First-principles data

Compound & Space group & System & Method & Remark & Result & measured \\
\hline
hexagonal InGaO₃ & P6₃/mmc, #194 & - & DFT-PBEsol & - & formation energy -1.82 eV per atom & - \\
PdGa₅ & I4/mcm, #140 & V_Ga× center (9-fold site), 24-atom cell & DFT-PBE & doubtful & density of states within about 0.4 eV of the Fermi level 0.306 states/eV per atom & - \\
InAl₅N₆ & P3m1, #156 & V_N× center (site 3 of 6), 48-atom cell & DFT-PBEsol & - & computed widest gap near the Fermi level 1.409 eV; computed gap between filled and empty levels 0.000 eV & - \\
tungstenite (tungsten disulfide) & P6₃/mmc, #194 & nanosheet, 3 layers & r2SCAN+rVV10 & - & electron affinity 4.01 eV & WS2 (R3m): electron affinity 3.62 eV (film, 1 layer, inverse photoemission with UPS) \\
HfZrTi₂O₈ & P2, #3 & - & DFT-PBE & - & computed band gap 2.87 eV & - \\
TaNbAsP (010) surface & Imm2, #44 & 5.1 Å film & DFT-PBE & - & density of states within about 0.2 eV of the Fermi level 0.978 states/eV per atom & - \\
ordered In₀.₇₅Ga₀.₂₅S & P3m1, #156 & - & PBE+D3(BJ) & - & computed widest gap near the Fermi level 0.831 eV; computed gap between filled and empty levels 0.831 eV & - \\
B2 LaHg & - & V_La× center, 32-atom cell & r2SCAN+rVV10 & doubtful & density of states within about 0.4 eV of the Fermi level 1.032 states/eV per atom & - \\
Fe₂PtPd (110) surface & Pmmm, #47 & 8.7 Å film & DFT (LDA) & - & magnetic moment 1.63 μB per atom & - \\
emplectite CuBiS₂ & - & - & DFT-PBEsol & - & volume 21.2 Å³ per atom & volume 21.85 Å³/atom (diffraction) \\
GaBP2 & P3m1 & - & DFT-PBEsol & - & volume 15.6 Å³ per atom & - \\
TiAl₄ (112̄0) surface & R3̄m, #166 & 4.4 Å film & PET-OMAD-S (machine-learned potential) & - & surface energy 1.33 J/m² & - \\